Computed values

PbSe, (110) film, about 9 Å thick | DFT-PBEsol | unit-cell edge length a 4.314 Å | lattice constant b 6.101 Å | average nearest-neighbour interatomic distance 2.854 Å | thickness t measured between outermost atomic centres 6.366 Å
ordered Ge0.5Si2.5N4 (space group Pm), C(N) center (site 7 of 8), 1 out of 16 | DFT-PBEsol | unit-cell edge length a 7.737 Å | lattice constant b 2.957 Å | lattice parameter c 7.723 Å | avg. dopant–NN distance (3 neighbors) 1.809 Å | relative change in mean atomic volume 1.330 %
InGa2ScO6 (space group Cm) | DFT-PBEsol | unit-cell edge length a 12.14 Å | lattice constant b 3.135 Å | lattice parameter c 6.344 Å | mass per unit volume 5.655 g/cm3 | average nearest-neighbour interatomic distance 1.938 Å | mean Sc–neighbor distance (6 nearest neighbors) 2.127 Å
HfAuGa (space group P-6m2) | DFT-PBE | unit-cell edge length a 4.481 Å | lattice parameter c 6.310 Å | mass per unit volume 13.48 g/cm3 | average nearest-neighbour interatomic distance 2.724 Å | shortest interatomic distance d_min 2.592 Å
ZrWS2 (space group Pmm2), Se(S) center (next to 4 W and 2 Zr), x_Se = 6.25% | DFT-PBE | unit-cell edge length a 3.312 Å | lattice constant b 3.394 Å | lattice parameter c 5.785 Å | avg. dopant–NN distance (6 neighbors) 2.680 Å | relative change in mean atomic volume 1.234 %
Os (space group P63/mmc) | DFT-r2SCAN | unit-cell edge length a 2.737 Å | lattice parameter c 4.320 Å [measured: a = 2.734 Å (hexagonal, 298 K)]
BiTeCl (space group P63mc) | PBE+D3(BJ) | unit-cell edge length a 4.237 Å | lattice parameter c 12.42 Å | mass per unit volume 6.399 g/cm3 | average nearest-neighbour interatomic distance 2.988 Å | avg. interlayer spacing 6.209 Å [measured: a = 4.245, c = 12.399 Å (hexagonal layered low-pressure phase, single crystal, single-crystal XRD)]
AlB2-type TiB2 (space group P6/mmm) | DFT-r2SCAN | unit-cell edge length a 3.025 Å | lattice parameter c 3.222 Å [measured: a = 3, c = 3.2 Å (hexagonal)]
layered LiNbO2 | DFT-r2SCAN | unit-cell edge length a 2.903 Å | lattice parameter c 10.42 Å [measured: a = 2.906, c = 10.447 Å (hexagonal, X-ray powder diffraction)]
Ge9Sn (space group R3m) | DFT-PBEsol | unit-cell edge length a 4.078 Å | lattice parameter c 50.01 Å
LiMg6GaO8 (space group P4/mmm) | DFT-PBE | unit-cell edge length a 4.233 Å | lattice parameter c 8.490 Å
Ge2C3 (space group R3m) | rev-vdW-DF2 | unit-cell edge length a 2.907 Å | lattice parameter c 46.58 Å | mass per unit volume 5.297 g/cm3 | average nearest-neighbour interatomic distance 1.807 Å | avg. interlayer spacing 15.53 Å
VS2 (space group P63/mmc) | PBE+D3(BJ) | unit-cell edge length a 3.136 Å | lattice parameter c 11.57 Å
ZnGePAs (space group R3m) | DFT-PBEsol | unit-cell edge length a 3.919 Å | lattice parameter c 19.10 Å
ordered EuGa0.5Al1.5 (space group R-3m) | DFT-PBEsol | unit-cell edge length a 5.575 Å | lattice parameter c 13.79 Å
hexagonal CdS, In(Cd) center, 1 out of 18 | DFT-r2SCAN | unit-cell edge length a 4.176 Å | lattice parameter c 6.812 Å | avg. dopant–NN distance (4 neighbors) 2.559 Å | relative change in mean atomic volume 0.978 %
Cd2SnO4 (space group Pbam) | DFT-PBEsol | unit-cell edge length a 5.578 Å | lattice constant b 9.919 Å | lattice parameter c 3.199 Å | mass per unit volume 7.646 g/cm3 | average nearest-neighbour interatomic distance 2.132 Å | shortest interatomic distance d_min 2.059 Å [measured: a = 5.546, b = 9.888, c = 3.193 Å (diffraction, on the paper's own axes)]
WMn2Sn (space group Fm-3m) | DFT-PBE | unit-cell edge length a 6.094 Å | mass per unit volume 12.10 g/cm3 | average nearest-neighbour interatomic distance 2.639 Å | shortest interatomic distance d_min 2.639 Å [measured: a = 6.317 Å (diffraction)]
HfTaSSe3 (space group Cm), Sb(S) center, x_Sb = 16.7% | PBE+D3(BJ) | unit-cell edge length a 13.59 Å | lattice constant b 3.545 Å | lattice parameter c 6.148 Å | avg. dopant–NN distance (3 neighbors) 2.827 Å | relative change in mean atomic volume 1.052 %
theta-Al2O3 | DFT (LDA) | unit-cell edge length a 11.71 Å | lattice constant b 2.899 Å | lattice parameter c 5.600 Å [measured: a = 11.795, b = 2.91, c = 5.621 Å (powder, diffraction structure refinement, on the paper's own axes)]
ordered Si0.5Ge0.5 (space group P3m1), In(Si) center (site 2 of 4), 1 out of 16 | DFT-PBE | unit-cell edge length a 3.969 Å | lattice parameter c 13.08 Å | avg. dopant–NN distance (4 neighbors) 2.569 Å | relative change in mean atomic volume 1.976 %
NiZnSn8 (space group C222) | DFT-PBE | unit-cell edge length a 6.461 Å | lattice constant b 11.87 Å | lattice parameter c 6.479 Å | mass per unit volume 7.174 g/cm3 | average nearest-neighbour interatomic distance 2.758 Å | shortest interatomic distance d_min 2.737 Å
Co2AgCu4 (space group C2/m) | DFT-PBE | unit-cell edge length a 11.41 Å | lattice constant b 2.607 Å | lattice parameter c 6.430 Å | mass per unit volume 9.013 g/cm3 | average nearest-neighbour interatomic distance 2.483 Å | cell angle beta (conventional cell) 112.4 degrees
PtNi3Si4 (space group R3), Ge(Si) center (next to 6 Ni, 1 Pt and 6 Si), x_Ge = 25% | DFT (LDA) | unit-cell edge length a 6.454 Å | lattice parameter c 8.092 Å | avg. dopant–NN distance (13 neighbors) 2.658 Å | relative change in mean atomic volume 2.817 %